Computed values

According to PBEsol+SOC, C15 Co2Ti (Fd-3m) has a calculated band gap of 0.0 eV. At the DFT-r2SCAN level, Co3FeSc2 (R-3m) shows a lattice constant a of 4.969 Å, a lattice constant c of 11.70 Å, a density of 6.422 g/cm³ and a mean distance to the nearest neighbour of 2.552 Å. According to PET-OMat-S (machine-learned potential), In2LaNaI6 (R3) has a volume of 47 Å³ per atom. According to DFT (LDA), TaC (F-43m) has a volume of 14 Å³ per atom. When TaC (Fm-3m) is measured, the volume is 11.04 Å³/atom (diffraction). According to DFT-HSE06, CuPS3 (P42/mnm) (at 4 GPa) has a calculated smallest direct gap of 2.412 eV and a hole mass (harmonic mean over directions) of 1.273 m_e. When CuPS3 (P42/mnm) at ambient pressure is measured, the band gap is 2.2 eV (298 K, UV-vis diffuse reflectance). According to DFT-PBEsol, Au2Ti (I4/mmm) (under +2.4% shear between [100] and [001]) has a density of states within about 0.2 eV of the Fermi level of 0.618 states/eV per atom, a mean Fermi velocity of 2.021 10⁵ m/s, a spin polarisation near the Fermi level of 29.72 %, a largest spin moment on one atom of 0.224 μB, an energy relative to the unstrained cell of 2.387 meV/atom and a shear stress of 1.940 GPa. At the DFT-PBEsol level, Sn3Au3CoIn2 (P3m1) (remark: not the ground state) shows a net magnetic moment of 0.2 μB per atom. At the DFT-r2SCAN level, GaInBa2O5 (Cm) (under biaxial strain of -0.5% in the (001) plane) shows a calculated smallest direct gap of 2.814 eV. According to revTPSS, Ga2PtPd2 (C2) (remark: doubtful: it includes the strain energy of another functional's geometry) has a formation energy of -0.5 eV per atom. According to DFT-HSE06, lithium tetrachlorogallate (I-4) (at 0.5 GPa) has a density of 2.259 g/cm³. According to DFT-PBEsol, selenium dioxide (Fdd2) has a density of 4.417 g/cm³, a mean distance to the nearest neighbour of 1.720 Å, a lattice constant a of 7.820 Å, a lattice constant b of 9.926 Å, a lattice constant c of 4.300 Å and a mean distance from the Se site to its 4 nearest neighbours of 1.894 Å. When SeO2 (selenolite, P42/mbc) is measured, the density is 4.16 g/cm³ (calculated from X-ray cell). According to SOGGA, NbVZrSb (I4/mmm) has a formation energy of -0.2 eV per atom.